DFT results

orthorhombic Rh2CdGe3 (space group Fmm2)
functional: DFT (PBE)
unit-cell edge length a: 5.599 Å
b-axis lattice constant: 8.878 Å
cell length c: 8.227 Å
ρ: 8.708 g cm⁻³
average nearest-neighbor distance: 2.645 Å

cubic Mn2Ni2OF6 (space group Fd-3m)
functional: DFT (r2SCAN)
maximum atom-resolved spin moment: 4.610 Bohr magnetons

Cu
functional: DFT (PBE)
density of states within about 0.2 eV of the Fermi energy: 0.294 states/eV per atom
mean carrier speed at the Fermi energy: 11.21 10⁵ m/s
G_Hill: 59.34 GPa
isotropic Young's modulus in the Voigt–Reuss–Hill (VRH) scheme: 157.5 GPa
elastic constant C11: 193.7 GPa
elastic constant C12: 130.9 GPa
observed: shear modulus = 46 GPa (298 K, annealed), Young's modulus = 124 GPa (wire), C11 = 168 GPa (single crystal, 300 K), C12 = 122 GPa (cubic, single crystal, 298 K, adiabatic)

trigonal NbVC (space group P3m1)
functional: PET-OMat-S (machine-learned potential)
incompressibility: 207 GPa

cubic Zr3TaC4 (space group Pm-3m)
functional: AM05
ΔEf: -0.85 eV per atom

Mg2Br3I (space group P3m1), at 1 GPa
functional: PBE+D3(BJ)
volume change: -4.561 %

trigonal Sn2Ge7Pb3 (space group P3m1)
functional: MACE-MPA-0 (machine-learned potential)
G_Hill: 13.37 GPa
isotropic Young's modulus in the Voigt–Reuss–Hill (VRH) scheme: 36.31 GPa
elastic constant C11: 65.88 GPa
elastic constant C12: 34.48 GPa
elastic constant C13: 31.34 GPa
elastic constant C33: 58.56 GPa

trigonal Sc3C2F (space group P-3m1), ordered, space group P-3m1, 33% unlike pairs
functional: DFT (PBEsol)
volume per atom: 12.9 Å³/atom

sinoite (Si2N2O), under biaxial strain of +1.2% in the (010) plane
functional: DFT (PBEsol)
static εr: 6.3
observed: unstrained Si2N2O (Cmc21): static permittivity = 6.17 (dielectric measurement at 1 MHz)

beta-Mo2N, under biaxial strain of +1.2% in the (001) plane
functional: PET-OMAD-S (machine-learned potential)
strain energy per atom: 4.932 meV atom⁻¹
mean in-plane stress (negative in compression): 5.600 GPa

trigonal WMo2N3 (space group P-3m1), +1.6% biaxial strain parallel to (0001), zero out-of-plane strain
functional: DFT (PBEsol)
average nearest-neighbor distance: 2.178 Å
smallest first-neighbour distance of molybdenum: 2.172 Å
maximum first-shell Mo–neighbour separation r_max: 2.203 Å

triclinic CaNi2Cr2O8 (space group P1)
functional: PBE+U
unit-cell edge length a: 4.993 Å
b-axis lattice constant: 5.032 Å
cell length c: 7.490 Å

Mo2Se3S, two-dimensional structure
functional: PET-MAD-S 1.6 (machine-learned potential)
remark: without LO-TO splitting
highest optical phonon frequency at Γ: 398 1/cm

cubic Sr2HfZrO6 (space group Fm-3m)
functional: HSE06@PBE
computed electronic band gap: 5.39 eV

tetragonal In2TeS (space group P4/mmm)
functional: DFT (r2SCAN)
remark: doubtful
mean carrier speed at the Fermi energy: 7.146 10⁵ m/s

trigonal Mo2S3Te (space group P3m1)
functional: HSE06@PBE
computed electronic band gap: 0.84 eV

PdHg2Zn (space group Pmm2), +3% biaxial strain in the (001) plane
functional: DFT (PBEsol)
maximum first-shell Hg–neighbour separation r_max: 3.178 Å
strain component in the direction normal to (001): -5.044 %

Zn2SSe (space group P-4m2)
functional: RPBE
volume per atom: 22.5 Å³/atom

orthorhombic Cu3CSe (space group Pmmm), uniaxial [100] strain of +1.5%
functional: SevenNet-l3i5 (machine-learned potential)
strain energy per atom: 0.991 meV atom⁻¹
tension-positive uniaxial stress: 1.461 GPa

Rh (space group Fm-3m)
functional: DFT (r2SCAN)
density of states within about 0.2 eV of the Fermi energy: 1.264 states/eV per atom
mean carrier speed at the Fermi energy: 6.304 10⁵ m/s
melting temperature: 1934 K
observed: melting point = 2239 K (fcc)

TiMoN2 (space group P-3m1)
functional: MACE-MPA-0 (machine-learned potential)
G_Hill: 164.7 GPa
isotropic Young's modulus in the Voigt–Reuss–Hill (VRH) scheme: 428.7 GPa
elastic constant C11: 578.5 GPa
elastic constant C12: 233.1 GPa
elastic constant C13: 230.6 GPa
elastic constant C33: 709.3 GPa

trigonal Cd2HgS3 (space group P3m1)
functional: PET-OMat-S+D3(BJ) (machine-learned potential)
G_Hill: 16.23 GPa
isotropic Young's modulus in the Voigt–Reuss–Hill (VRH) scheme: 44.52 GPa
elastic constant C11: 85.55 GPa
elastic constant C12: 46.39 GPa
elastic constant C13: 41.40 GPa
elastic constant C33: 90.27 GPa

trigonal Mg3Zn5O8 (space group P3m1), [11-20]–[0001] shear strain: +1.5%
functional: DFT (PBE)
harmonic mean of the directional hole effective masses: 0.908 m₀

cubic CsGeCl3
functional: DFT (r2SCAN)
softest optical mode frequency at q = 0 (negative if unstable): -150.7 1/cm

WIrO4 (space group Pmmm)
functional: MACE-MPA-0 (machine-learned potential)
remark: doubtful: it relaxed to a cell whose proportions differ from the given one's by over 8%
incompressibility: 211 GPa

B2 CoAl
functional: DFT (PBE)
ΔEf: -0.53 eV per atom
observed: formation enthalpy = -26.4 kcal/mol (298 K)

SrCaRu2O6 (space group P4/mmm), at 12 GPa
functional: MACE-MPA-0 (machine-learned potential)
volume per atom: 11.7 Å³/atom

Na2InCrO4 (space group C2/m), +1.5% biaxial strain in the (001) plane
functional: DFT (r2SCAN)
maximum atom-resolved spin moment: 2.925 Bohr magnetons

zinc-blende GaN (space group F-43m)
functional: DFT (LDA)
computed electronic band gap: 1.95 eV
observed: band gap = 3.24 eV (zincblende, 300 K, direct)

L10 PdFe
functional: PW91
magnetic moment: 1.65 Bohr magnetons per atom
observed: PdFe (disordered fcc, Fm-3m): saturation moment per atom = 1.5 μB (298 K, atomically disordered)

orthorhombic KScNiF6 (space group Imma)
functional: PBE+U
maximum atom-resolved spin moment: 1.840 Bohr magnetons

Ge2SbAlTe5 (space group P3m1), at 6 GPa
functional: DFT (LDA)
volume per atom: 24.4 Å³/atom